crystal & space group & case & theory & volume [Å³/atom] & measured \\
\hline
aluminum & #225 & under uniaxial strain of +2% in the [111] direction & EAM (force field) & 16.5 & unstrained Al (Fm-3m): volume 16.60 Å³/atom (diffraction) \\
InGaAlN$_3$ & #36 & pressure: 5 GPa & DFT (PBEsol) & 12.0 & - \\
BiAsSTe$_2$ & #160 & - & PBE+D3(BJ) & 27.4 & - \\
In$_2$Ga$_2$P$_3$As & #160 & - & RPBE & 25.5 & - \\